HfSi₃O₈ [Immm, #71] was studied in LAK, where its conduction-band effective mass equals 0.88 m_0.

The (100) surface plane of KCdSb [P4/nmm, #129] (4.8 Å thick) was studied in GGA-PBEsol, where its surface energy equals 0.36 J/m^2.

Measurements on Mo (Im-3m) find a band gap of 0 eV (a metal, no gap). Mo [Im-3m] was studied in GGA-PBE, where its theoretical E_gap equals 0.00 eV.

Within PET-OMat-S (machine-learned potential), ordered W₀.₂₅Mo₀.₇₅ [Cmme, #67] is found to have a cell volume per atom of 15.9 Å^3/atom.

GaB₅Sb₆ [Cm, #8] was studied in HSEsol, where its theoretical E_gap equals 0.70 eV.

Bi on the Sn site (BiSn) (10-fold site) in PtAuSn₄ [R-3m, #166] (1 out of 16) was studied in GGA-PBE, where its unit-cell parameter a equals 4.710 angstrom, its mean dopant-site bond length (CN = 10) equals 3.192 angstrom and its per-atom volume change ΔV/V0 equals 1.010 %.

As on the Sb site (AsSb) in AgSbI₄ [P3m1, #156] (1 out of 4) was studied in PBE+D3(BJ), where its unit-cell parameter a equals 4.304 angstrom, its lattice constant c equals 12.34 angstrom, its mean dopant-site bond length (CN = 6) equals 2.983 angstrom and its per-atom volume change ΔV/V0 equals -1.469 %.

Within vdW-DF-cx, Sb₄AsTe₄Br [Cm, #8] (remark: doubtful: it includes the strain energy of another functional's geometry) is found to have a formation energy per atom of -0.15 eV per atom.

A two-dimensional (2D) nanosheet of rhombohedral ZnIn₂S₄ (2L) was studied in MACE-MPA-0+D3(BJ) (machine-learned potential), where its cleaving energy equals 0.50 J/m^2.

Neutral antisite Al on the In sublattice (AlIn) (site 4 of 5) in In₅AlP₄As₂ [P3m1, #156] (36-atom simulation cell) was studied in HSE06@PBE, where its theoretical widest DOS gap near the Fermi level EF equals 1.318 eV and its theoretical energy separation between the highest filled and lowest empty states equals 1.318 eV.

Within PBE+D3(BJ), a two-dimensional (2D) nanosheet of TiS₂ [P-3m1, #164] (5L) is found to have a density of electronic states g(E) within roughly 0.2 eV on either side of the Fermi level of 0.167 states/eV per atom.

Within GGA-PBE, a two-dimensional (2D) nanosheet of Zr₄TeS₃Se₄ is found to have a formation energy per atom of -1.37 eV per atom.

In the lab, VSb2 (I4/mcm) shows a volume of 20.18 Å³/atom (293 K, diffraction). Within GGA-PBEsol, VSb₂ [I4/mcm, #140] is found to have a cell volume per atom of 19.5 Å^3/atom.

Within PBE+D3(BJ), a sheet of TiS3 [P21/m] (1 layer) is found to have a cleaving energy of 0.46 J/m^2.

Within rev-vdW-DF2, the (100) surface of Ti2SiGe3 [C2] (4.3 Å film) is found to have an electron work function of 4.69 eV.

Within r2SCAN meta-GGA, a (010) film of PtGe2 (about 12 Å thick) is found to have an electron work function of 4.66 eV.

Within r2SCAN0, I substituting for Se in Cu2ZnSnSe4 [I-42m] (1 in 20) (remark: doubtful) is found to have a total magnetization of the cell of 1 μ_B.

The (100) surface of TaMoC2 [Imm2] (8.8 Å film) was studied in vdW-DF2, where its density of electronic states g(E) within roughly 0.2 eV on either side of the Fermi level equals 0.554 states/eV per atom.

Ga on the Zn site (GaZn) in PdZnAl₄ [I422, #97] (1 out of 4) was studied in DFT-LDA, where its density of electronic states g(E) within roughly 0.4 eV on either side of the Fermi level equals 0.331 states/eV per atom.

A neutral K-site vacancy (VK) in KCd₄P₃ [R-3m, #166] ((0001) biaxial strain ε = -3%, 32-atom cell, relative to the pure elements) was studied in PET-OMat-S+D3(BJ) (machine-learned potential), where its formation energy equals 2.13 eV.

Within rSCAN, the (100) surface plane of ordered Ga₀.₄Al₀.₆As [I-4m2, #119] (8.1 Å thick) is found to have an IP of 5.54 eV.

Within GGA-PBEsol, the (010) surface of MgCdHgTe3 [Imm2] (9.2 Å film) is found to have a theoretical lowest direct bandgap of 1.312 eV.

The (10-10) surface of Mg5Au [R32] (6.2 Å film) was studied in PET-MAD-S 1.6 (machine-learned potential), where its surface energy equals 0.79 J/m^2.

The (11-20) surface plane of δ′-NbN [P6₃/mmc, #194] (4.5 Å thick) was studied in r2SCAN meta-GGA, where its density of electronic states g(E) within roughly 0.2 eV on either side of the Fermi level equals 0.647 states/eV per atom.